Calculated properties

rhombohedral Co6Mo7 in R-3m
functional: HSE06
theoretical bandgap energy: 0.0 eV

NdNiAl2 in Cmcm
functional: PBEsol+DMFT
remark: 4f levels left out
theoretical bandgap energy: 0.0 eV

MgCd2HgS4 in I-42m, -0.8% uniaxial strain along [100]
functional: revTPSS
theoretical bandgap energy: 1.3 eV

rhombohedral NiPdF6 in R-3, up-up-down-down spin configuration
functional: AM05
theoretical bandgap energy: 0.6 eV

monoclinic ordered Sn0.75Ge0.25Te in P2/c
functional: AM05
theoretical bandgap energy: 0.2 eV

orthorhombic InMo3Cr2V6 in Immm
functional: PBEsol
theoretical bandgap energy: 0.0 eV

orthorhombic AuLaO3 in Ama2
functional: HSE06
theoretical bandgap energy: 3.5 eV

tetragonal BiNiPbF in P4/nmm, uniaxially strained by +1.5% along [001]
functional: HSE06
theoretical bandgap energy: 0.0 eV

rhombohedral Hf2InCuO6 in R3
functional: GW (G0W0@PBEsol)
theoretical bandgap energy: 2.3 eV

tetragonal TiHfSr3O7 in I4mm
functional: HSE06
theoretical bandgap energy: 3.3 eV

Pb4Zn4S7Se in P3m1
functional: r2SCANh
remark: doubtful: so small a gap may close between the k-points
theoretical bandgap energy: 0.1 eV

tetragonal perovskite SnSrO3, uniaxially strained by -3.6% along [110]
functional: AM05
theoretical bandgap energy: 2.1 eV
observed: SnSrO3 (Pnma): optical gap = 3.88 eV (298 K, direct allowed transition, undoped, UV-visible absorption)

trigonal YLi3Sb2 in P-3m1
functional: HSE06
theoretical bandgap energy: 0.0 eV

tetragonal SnCo2Fe5 in I4/mmm
functional: HSE06
theoretical bandgap energy: 0.0 eV

kesterite Cu2CdGeSe4, keeping the MgCu2GeSe4 lattice
functional: N12-SX
theoretical bandgap energy: 1.1 eV
observed: unstrained Cu2CdGeSe4 (I-42m): band gap = 1.29 eV (300 K)

Zr8SiC3 in R-3m, at 8 GPa
functional: AM05
theoretical bandgap energy: 0.0 eV

monoclinic MnMg2Cl6 in C2/m, AFM stacking of FM (110) layers
functional: rMS-RPBEl
theoretical bandgap energy: 3.3 eV

tetragonal PbAgSeF in P4/nmm, biaxial ε∥ = -1%, (001) plane
functional: HSE06
theoretical bandgap energy: 2.0 eV

tetragonal Pb2TiCaO6 in P4mm
functional: GW (G0W0@PBE)
theoretical bandgap energy: 1.4 eV

BaGe3O4 in P-62c
functional: r2SCAN+rVV10
theoretical bandgap energy: 2.5 eV

CoCu3 in Cmcm, spins 90° spiral
functional: LDA
theoretical bandgap energy: 0.0 eV

1T-PtS2, strained +2.25% in shear between [11-20] and [0001]
functional: optB88-vdW
theoretical bandgap energy: 0.5 eV
observed: unstrained PtS2 (P-3m1): band gap = 0.95 eV

tetragonal AgZrSi2 in P4/nmm
functional: r²SCAN
theoretical bandgap energy: 0.0 eV

L12 GaFe3, uniaxially strained by -0.75% along [111]
functional: HISS
theoretical bandgap energy: 0.0 eV